We ran r²SCAN on LuCo3B2 in P6/mmm and found that its mean atomic volume is 10 Å^3/atom. As measured, it has a volume of 10.77 Å³/atom (diffraction).
We ran PBE+D3(BJ) on MoReS4 in Cm (-2.4% uniaxial strain along [010]) and found that its mean atomic volume is 17 Å^3/atom.
When ordered Ge0.5Si2.5N4 in Pm (-3% biaxial strain parallel to (001)) is calculated with PET-MAD-S 1.6 (machine-learned potential), the mean atomic volume is 10 Å^3/atom.
We ran LDA on KNbCl6 in F-43m (+0.8% biaxial strain parallel to (001)) and found that its mean atomic volume is 27 Å^3/atom.
We ran RPBE on Lu2ScInN4 in I-4m2 (-0.75% biaxial strain parallel to (110)) and found that its mean atomic volume is 13 Å^3/atom.
When Pb3SSe2 in C2/m (+3.6% biaxial strain parallel to (001)) is calculated with SevenNet-0 (machine-learned potential), the mean atomic volume is 30 Å^3/atom.
We ran MACE-MPA-0 (machine-learned potential) on ScCu3In2O6 in C2/m (+2.4% biaxial strain in the (001) plane) and found that its mean atomic volume is 14 Å^3/atom.
We ran PET-OMat-S+D3(BJ) (machine-learned potential) on PtS2 in P-3m1 and found that its mean atomic volume is 17 Å^3/atom. Experimentally, it has a volume of 18.26 Å³/atom (diffraction).
When ordered Fe2As0.5P0.5 in P4mm is calculated with PBEsol, the mean atomic volume is 12 Å^3/atom.
When Ca3Er2Ni17Ge8 in Amm2 is calculated with PBE, the mean atomic volume is 15 Å^3/atom.
We ran PBE on FeCoAl2As2 in R-3m (+2% biaxial strain parallel to (11-20)) and found that its mean atomic volume is 15 Å^3/atom.
We ran PBEsol on K4AgAuSbAs in Cm (-0.75% biaxial strain parallel to (001)) and found that its mean atomic volume is 31 Å^3/atom.
We ran PET-OMAD-S (machine-learned potential) on Hf2ZrMoN4 in P3m1 (+2.4% [11-20] uniaxial strain) and found that its mean atomic volume is 12 Å^3/atom.
We ran PET-MAD-S 1.6 (machine-learned potential) on Ti2HfCN2 in Imm2 (-0.5% uniaxial strain along [100]) and found that its mean atomic volume is 11 Å^3/atom.
When NaKTaNbO6 in R3 is calculated with MACE-MPA-0 (machine-learned potential), the mean atomic volume is 15 Å^3/atom.
We ran PET-OMAD-S (machine-learned potential) on ordered Sn1.5Ge0.5C in P3m1 (under 6 GPa) and found that its mean atomic volume is 18 Å^3/atom.
When ordered CdSe0.2Te0.8 in I4/mmm (under 4 GPa) is calculated with PBEsol, the mean atomic volume is 25 Å^3/atom.
We ran PBEsol on hcp Ni in P63/mmc and found that its mean atomic volume is 10 Å^3/atom. Experiment gives Ni (Fm-3m) a volume of 10.94 Å³/atom (diffraction).
When Hf2RuNiSi2 in R-3m is calculated with LDA, the mean atomic volume is 17 Å^3/atom.
When Hf2ZrTiO8 in P-42m (-0.8% [100] uniaxial strain) is calculated with PBE, the mean atomic volume is 11 Å^3/atom.
We ran PBE+U on BaV2Sb2O7 in R32 and found that its mean atomic volume is 20 Å^3/atom.
When CoPtNi in P3m1 is calculated with MACE-MPA-0 (machine-learned potential), the mean atomic volume is 13 Å^3/atom.
We ran LDA on rutile SnO2 and found that its mean atomic volume is 12 Å^3/atom. In experiments on SnO2 (P42/mnm), the volume is 11.92 Å³/atom (diffraction).
We ran PBEsol on PbSn in Pmma and found that its mean atomic volume is 38 Å^3/atom.